DFT results

compound; symmetry; system; functional; remark; result; observed
Ga3AlPAs3; Pmm2; -; r²SCAN+rVV10; doubtful: it includes the strain energy of another functional's geometry; formation enthalpy -0.5 eV atom⁻¹; -
MgCd2CoO4; R3m; -; HSE06; not the ground state; maximum site-projected spin moment 2.585 μ_B; -
c-boron nitride; -; +1.5% shear strain between [110] and [001]; r2SCAN; without LO-TO splitting; highest phonon wavenumber at q = 0 (without LO–TO splitting) 1063 cm-1; unstrained BN (zinc blende (cubic), F-43m): highest zone-centre phonon = 1056 cm⁻¹ (Raman scattering)
ScHfW4; F-43m; -; PBEsol; -; "free-carrier plasma energy averaged over all directions 4.199 eV; orientationally averaged ρλ figure of merit 14.58 10⁻¹⁶ Ω m²; Poisson's ratio (Hill) 0.325; longitudinal wave speed cL in a polycrystal 4.716 km s⁻¹; vt (polycrystal) 2.400 km s⁻¹; Debye temperature from elastic constants 306.1 K"; -
InAl4BiSb4; Cm; -; HSE06; -; formation enthalpy -0.2 eV atom⁻¹; -
WZ indium arsenide; -; -1.5% biaxial strain in the (0001) plane; GFN1-xTB (tight binding); -; "E_strained − E_unstrained 3.393 meV atom⁻¹; mean in-plane normal stress in the tension-positive convention -1.298 GPa"; -
RbLiZn3O4; Cm; -; r2SCAN; -; formation enthalpy -1.7 eV atom⁻¹; -
FeCo2Ir6; P-31m; -; SevenNet-l3i5 (machine-learned potential); not the ground state; mean atomic volume 14 Å3/atom; -
GeSi2; P-3m1; +1% biaxial strain in the (0001) plane; MACE-MPA-0 (machine-learned potential); -; "E_strained − E_unstrained 2.342 meV atom⁻¹; mean in-plane normal stress in the tension-positive convention 1.737 GPa"; -
CuAu-I GaAlAs2; -; at 2 GPa; HSE06; -; calculated minimum vertical band gap 2.092 eV; -
Ba2Ag2AsP; P-6m2; -; r2SCAN; -; "lattice parameter a 4.567 angstrom; lattice parameter c 8.973 angstrom; density 6.109 g/cm³; average nearest-neighbor distance ⟨dNN⟩ 2.905 angstrom; average distance between Ag and its 3 nearest neighbours 2.637 angstrom"; -
Mg2SeTe; P3m1; -; PBE0; -; calculated minimum vertical band gap 3.283 eV; -
PbFe2S4; I4/m; -; r2SCAN; -; me* 0.78 m0; -
Mn2GaB6; R-3m; on the lattice of Al2GaB6; HSE06; without LO-TO splitting; highest phonon wavenumber at q = 0 (without LO–TO splitting) 907 cm-1; -
HfTi2InB; P4/mmm; -; AM05; -; DOS near EF (about ±0.2 eV) 0.675 states/eV per atom; -
Ti2PtNiGe2; R3m; -; r2SCAN; -; "minimum optical phonon frequency ω_min at the Γ point (imaginary modes negative) 111.4 cm-1; one-third of the trace of the high-frequency dielectric tensor 19.17; direction-averaged n(0) 4.379"; -
Hf3TiC2N2; P-6m2; -; r²SCAN+rVV10; -; mean atomic volume 11 Å3/atom; -
In4Se3S; R3m; +2% biaxial strain in the (0001) plane; r²SCAN+D3(BJ); -; "E_strained − E_unstrained 6.070 meV atom⁻¹; mean in-plane normal stress in the tension-positive convention 1.640 GPa"; -
LiZn2AlO4; I-42m; -; rigid-ion Morse (force field); -; minimum optical phonon frequency ω_min at the Γ point (imaginary modes negative) 203.4 cm-1; -
LiBeZrAu; F-43m; -; HSE06; -; calculated energy gap 1.2 eV; -
Pb5SSeTe3; R3m; -; HSE06; -; "calculated minimum vertical band gap 1.048 eV; harmonic mean of the directional hole effective masses 0.133 m0"; -
CrTiWN3; P3m1; -; PBEsol; without LO-TO splitting; highest phonon wavenumber at q = 0 (without LO–TO splitting) 645 cm-1; -
TaNiRhZn; I-4m2; -; PBEsol; doubtful; "phonon-limited in-plane resistivity ρab at 300 K 38.78 μΩ·cm; 300 K lattice-scattering resistivity along c 70.94 μΩ·cm; electron-phonon coupling constant λ 0.163; electron mean free path at 300 K 24.90 nm"; -
K2CdSnS4; C2; -; SevenNet-l3i5 (machine-learned potential); -; formation enthalpy -0.9 eV atom⁻¹; -